Task: estimate the DFT-PBE result for rhombohedral CdSnO3.
Answer: G_Hill 41.31 GPa, isotropic Young's modulus in the Voigt–Reuss–Hill (VRH) scheme 111.9 GPa, elastic stiffness constant C11 235.4 GPa, elastic stiffness constant C12 120.2 GPa, elastic stiffness constant C13 80.33 GPa and elastic stiffness constant C33 160.5 GPa

Task: estimate the DFT-PBE result for a (11-20)-oriented trigonal ordered Sc0.5Al0.5N surface in #156 (slab thickness = 10.0 Å).
Answer: calculated band-gap energy 2.18 eV

Q: What does DFT-r2SCAN give for orthorhombic Hf4TiSnSiGeO16 in #47?
A: The effective mass of electrons is 1.63 m_e.

Q: What does DFT-PBE give for a (11-20)-oriented trigonal ordered Ge1.5Si1.5C surface in #156 (slab thickness = 8.4 Å)?
A: The electron work function is 4.35 eV.

Task: estimate the PBE+D3(BJ) result for a (11-20)-oriented rhombohedral CsLaNF surface in #160 (slab thickness = 7.7 Å).
Answer: conduction band minimum below the vacuum level 1.23 eV

Q: What does DFT-PBE give for B substituting for C in Ti3AlC2 in P63/mmc (25% B)?
A: The lattice constant a is 3.096 angstrom, the cell length c is 18.88 angstrom, the average distance from the impurity site to the 6 nearest atoms is 2.209 angstrom and the change in average atomic volume is 2.223 %.

Q: What does DFT (LDA) give for a (0001)-oriented rhombohedral InCu3O2 surface in #166 (slab thickness = 13.0 Å)?
A: The VBM depth below vacuum is 4.66 eV.

Task: estimate the PET-MAD-S 1.6 (machine-learned potential) result for triclinic AlIn5N2As3Sb in #1.
Answer: volume per atom 23.3 Å3/atom

Task: estimate the DFT-PBEsol result for Na3LiO2 in Pn-3m.
Answer: effective mass of electrons 0.37 m_e

Q: What does PET-MAD-S 1.6 (machine-learned potential) give for the Va_Al^0 defect (next to 9 Al and 2 Ru) in orthorhombic RuCoAl12 in #38 (relative to the pure elements, supercell of 28 atoms)?
A: The energy of formation is 1.31 eV.

Task: estimate the PBE+D3(BJ) result for I substituting for Se (next to 3 Bi) in MnBi2Se2Te2 in P1 (1 in 8).
Answer: lattice constant a 4.174 angstrom, b-axis length 4.191 angstrom, cell length c 13.41 angstrom, average distance from the impurity site to the 3 nearest atoms 3.204 angstrom and change in average atomic volume 2.993 %

Task: estimate the PBE+D3(BJ) result for the Cl_Se defect in rhombohedral ordered GaTe0.5Se0.5 in #160 (at a (0001) biaxial strain of -0.5% (ordered structure's axes), site fraction 1/7).
Answer: calculated widest band gap in the vicinity of the Fermi level 0.409 eV and calculated energy separation between the highest filled and lowest empty states 0.000 eV
In experiments on GaTe0.5Se0.5 (alloy, monoclinic, C2/m), the band gap is 1.8 eV (nanostructure, photoluminescence).

Task: estimate the DFT-r2SCAN result for the Va_Hf^0 defect in cubic Hf3InN4 in #221 (64-atom simulation cell) (remark: doubtful).
Answer: D(E) averaged from about 0.4 eV below to about 0.4 eV above EF 0.263 states/eV per atom

Task: estimate the PBE+D3(BJ) result for a neutral Mo vacancy (next to 3 S and 3 Te) in WMoS2Te2 in P3m1 (36-atom cell, from the pure elements).
Answer: energy of formation 3.89 eV

Task: estimate the PBE+D3(BJ) result for the Va_Al^0 defect in theta-Al2Cu in #140 (24-atom simulation cell, Cu-rich chemical potentials) (remark: doubtful: it includes the strain energy of another functional's geometry).
Answer: energy of formation 1.41 eV

Task: estimate the HSE06@PBE result for a 2D sheet of monoclinic Hf2ZrS4Se2 in #12 (1-layer-thick film).
Answer: calculated minimum vertical band gap 1.975 eV